AgCuZn2 intermetallic (R-3m, #166), (11-20) facet, film 8.2 angstroms in thickness / SOGGA / WF: 4.04 eV
GaB2As2Sb (Imm2, #44) / r2SCAN meta-GGA / electronic density of states near the Fermi level (within about 0.2 eV): 0.066 states/eV per atom
Ga3Al5N7As (Cm), neutral Al vacancy (site 5 of 5), 32-atom cell / r2SCAN meta-GGA / average nearest-neighbor outward relaxation at the defect site: 0.206 Å / maximum host-atom displacement: 0.281 Å
CrRh3 intermetallic (P-6m2, #187), (11-20) facet, film 6.6 angstroms in thickness / r²SCAN+rVV10 (remark: doubtful) / magnetic moment: 0.45 μB/atom
AgInTe2 (silver indium ditelluride) (Pna2_1, #33), (010) facet, film 9.1 angstroms in thickness / r2SCAN meta-GGA / electron affinity (EA): 3.92 eV
magnesium hafnium nitride (MgHfN2) (Fdd2, #43) / r2SCAN meta-GGA / median optical transition energy: 6.865 eV
W2IrPt intermetallic (P4/mmm, #123), (110) facet, film 7.7 angstroms in thickness / HSE06 hybrid DFT / calculated band gap: 0.00 eV
Pb5SnS4Se2 (P-3m1, #164) / DFT (PBEsol) / enthalpy of formation: -0.53 eV atom⁻¹
beta-BiFeO3 (Pnma), (100) surface, 5.5 Å film / r²SCAN+rVV10 (remark: not the ground state) / ionization potential: 5.16 eV
La4YIn5 intermetallic (P4/mmm, #123), (101) facet, film 11.2 angstroms in thickness / vdW-DF3-opt1 / electronic density of states near the Fermi level (within about 0.2 eV): 1.116 states/eV per atom
SnGe3Pb5C (R3m, #160) / DFT-LDA / electronic density of states near the Fermi level (within about 0.4 eV): 0.425 states/eV per atom
ZrV4Ru5 intermetallic (P4/mmm, #123), neutral interstitial H (H_i), 40-atom simulation cell / HISS / electronic density of states near the Fermi level (within about 0.4 eV): 0.652 states/eV per atom
manganese platinum phosphide (MnPt5P) (P4/mmm, #123) / HISS / maximum site-projected spin moment: 4.526 μB; vs experimental value: ordered moment 3.051 μB (for Mn, 9 K, powder neutron diffraction)
PtCo3Al4 intermetallic (P4/mmm, #123) / DFT (PBEsol) / cell volume per atom: 12.0 A^3/atom
Ag6InGa8 intermetallic (R-3, #148), neutral antisite In on the Ga sublattice (In_Ga) (10-fold site), 30-atom simulation cell / DFT (PBEsol) (remark: doubtful) / electronic density of states near the Fermi level (within about 0.4 eV): 0.275 states/eV per atom
copper zinc chromium sulfide (CuZnCr4S8) (I-4m2, #119) / r2SCAN meta-GGA / electronic density of states near the Fermi level (within about 0.4 eV): 0.311 states/eV per atom / spin polarization near E_F: 75.56 % / maximum site-projected spin moment: 2.851 μB